With r2SCAN, we obtain for SnSSe (space group P21/m) a theoretical maximum gap around the Fermi energy of 0.921 eV and a theoretical HOMO-LUMO gap of 0.921 eV. In experiments on SnSSe (alloy, P-3m1), the band gap is 1.59 eV (nanostructure, diffuse reflectance).

Calculations on neutral interstitial O in GaAlO3 (space group Cm, monoclinic) (simulation box of 30 atoms) with PBE0@PBE yield a theoretical maximum gap around the Fermi energy of 5.888 eV and a theoretical HOMO-LUMO gap of 5.888 eV. Experimentally, GaAlO3 (alloy, R-3c) has a band gap of 6.45 eV (film, XPS energy-loss onset).

With PBE+D3(BJ), we obtain for a neutral Si monovacancy in ordered Sn0.25Si0.75C (space group P-43m, cubic) (simulation box of 32 atoms) a theoretical maximum gap around the Fermi energy of 1.310 eV and a theoretical HOMO-LUMO gap of 0.073 eV.

With r2SCAN, we obtain for a neutral P monovacancy (site 2 of 4) in ordered In0.6Al0.4P0.8As0.2 (space group Cm, monoclinic) (simulation box of 30 atoms) a theoretical maximum gap around the Fermi energy of 0.524 eV and a theoretical HOMO-LUMO gap of 0.000 eV.

Calculations on B2NP (space group P3m1) with PBE yield a theoretical maximum gap around the Fermi energy of 0.452 eV and a theoretical HOMO-LUMO gap of 0.452 eV.

With PBE0, we obtain for CdHgAsI (space group R3m, rhombohedral) a theoretical maximum gap around the Fermi energy of 0.687 eV and a theoretical HOMO-LUMO gap of 0.687 eV.

With PBE0@PBE, we obtain for Ga replacing Al (site 3 of 3) in Al3BAs4 (space group R3m, rhombohedral) (1/12 substitution) a theoretical maximum gap around the Fermi energy of 1.786 eV and a theoretical HOMO-LUMO gap of 1.786 eV.

With HSE06, we obtain for ordered Sn0.5Ge0.5O2 (space group I-4m2, tetragonal) a theoretical maximum gap around the Fermi energy of 3.156 eV and a theoretical HOMO-LUMO gap of 3.156 eV.

Calculations on GaAl5N6 (space group Cm, monoclinic) with HSE06@PBE yield a theoretical maximum gap around the Fermi energy of 4.878 eV and a theoretical HOMO-LUMO gap of 4.878 eV.

Calculations on a neutral Sc-on-Al antisite (site 1 of 3) in ScAl3O6 (space group R3, rhombohedral) (simulation box of 40 atoms) with HSE06 yield a theoretical maximum gap around the Fermi energy of 6.814 eV and a theoretical HOMO-LUMO gap of 6.814 eV.

With HSE06@PBE, we obtain for a neutral S monovacancy (site 1 of 6) in MgZn2S3 (space group P3m1, trigonal) (simulation box of 36 atoms) a theoretical maximum gap around the Fermi energy of 2.567 eV and a theoretical HOMO-LUMO gap of 2.567 eV.

With MS2, we obtain for AlAs a theoretical maximum gap around the Fermi energy of 1.793 eV and a theoretical HOMO-LUMO gap of 1.793 eV. In the lab, it shows a band gap of 2.15 eV (zincblende, 298 K).